Computed values

PET-MAD-S 1.6 (machine-learned potential) predicts that Hf2In2N [R-3m] has a shear modulus (Hill average) of 62.92 GPa, a Young's modulus (Hill average) of 157.0 GPa, an elastic constant C11 of 195.8 GPa, an elastic constant C12 of 45.84 GPa, an elastic constant C13 of 55.86 GPa and an elastic constant C33 of 228.5 GPa. LDA predicts that ZrN [P-62m] has a volume of 12.7 Å³/atom. Measurements on ZrN (Fm-3m) find a volume of 11.99 Å³/atom (diffraction). PBEsol predicts that K2PbSnBi2 [P3m1] has an elastic constant C44 of 12.11 GPa, a Poisson's ratio (Hill average) of 0.269, a longitudinal speed of sound in a polycrystal of 2.418 km/s, a transverse speed of sound in a polycrystal of 1.359 km/s and an elastic Debye temperature of 133.5 K. PBEsol gives Hf2TaNbGe2 [P-4m2] a formation energy of -0.64 eV/atom. SevenNet-0 (machine-learned potential) gives ScIr2NiB [P4/mmm] a formation energy of -0.62 eV/atom. PET-OMat-S (machine-learned potential) gives Hf2TiNbGe2 [P-4m2] (remark: without LO-TO splitting) a highest zone-center phonon of 321 cm-1. PBEsol gives Cu [R-3m] a resistivity at 300 K of 1.9 μΩ cm. Experimentally, Cu (fcc, Fm-3m) has a resistivity of 1.72 μΩ cm (293 K). HSE06+BSE gives Lu2CrO6 [I-42m] (remark: doubtful) a binding energy of the lowest direct exciton of 1.670 eV and an energy of the lowest bright exciton of 2.614 eV. LDA gives SrCaCdGa [F-43m] a density of states within about 0.2 eV of the Fermi level of 0.624 states/eV per atom and a mean Fermi velocity of 5.998 10⁵ m/s. LDA gives ZrCu2Ga2 [I4/mmm] a volume of 14.7 Å³/atom. mBJ predicts that Hg2Cd2SeTe3 [Fmm2] has a hole mass (harmonic mean over directions) of 0.209 m_e. r²SCAN+rVV10+SOC predicts that FrCsAt2 [P4/mmm] (-0.8% (001) biaxial strain) has an energy relative to the unstrained cell of 0.526 meV/atom and a mean in-plane stress, positive in tension of -0.206 GPa. HISS gives OsGa [Pm-3m] (on the lattice of FeGa) a calculated band gap of 0.00 eV. MACE-MPA-0 (machine-learned potential) gives BaHfBi2O8 [C2/m] (remark: without LO-TO splitting) a highest zone-center phonon of 638 cm-1. LDA gives CsBrF6 [R-3m] (+1.5% (11-20) biaxial strain) (remark: without LO-TO splitting) a highest zone-center phonon of 551 cm-1. Experiment gives unstrained CsBrF6 (R-3) a highest zone-centre phonon of 562 cm⁻¹ (powder, Raman). HSE06 predicts that LuRu2Ga2B [P4/mmm] has a calculated band gap of 0.00 eV.